formula, symmetry, system, lab value, functional, remark, top optical phonon [cm-1]
HfTi2VO8, Cmm2, -, -, PET-OMat-S (machine-learned potential), without LO-TO splitting, 770
magnesite (MgCO3), R-3c, +1.2% uniaxial strain along [11-20], "unstrained MgCO3 (R-3c): highest zone-centre phonon = 1446 cm⁻¹ (single crystal, Raman)", PBE, without LO-TO splitting, 1414
Ru4Ge3C, R3, uniaxial strain ∥ [0001]: +0.5%, -, PBE, without LO-TO splitting, 590
ScCu2GaO4, P-3m1, -1.5% biaxial strain in the (0001) plane, -, PBE, without LO-TO splitting, 718
AlGa2N3, Cmc21, uniaxial strain ∥ [010]: +1.2%, -, PBEsol, without LO-TO splitting, 698
AgF2H, R-3m, -, -, SevenNet-l3i5 (machine-learned potential), without LO-TO splitting, 1270
Mn3FeNi12, P4/mmm, -, -, MEAM (force field), without LO-TO splitting, 316
WVN2, P4/mmm, -, -, PBE, doubtful; without LO-TO splitting, 472
rocksalt cadmium selenide, -, -, CdSe (P63mc): zone-centre TO phonon = 170 cm⁻¹, PBEsol, without LO-TO splitting, 103
MgCu2, Fd-3m, at 20 GPa, -, RPBE, without LO-TO splitting, 400
ordered HgS0.8Se0.2, I-4m2, -, -, PBEsol, without LO-TO splitting, 264
YScInN3, I4mm, "(100) plane strained biaxially by +2%, remaining dimensions unchanged", -, PET-OMAD-S (machine-learned potential), without LO-TO splitting, 553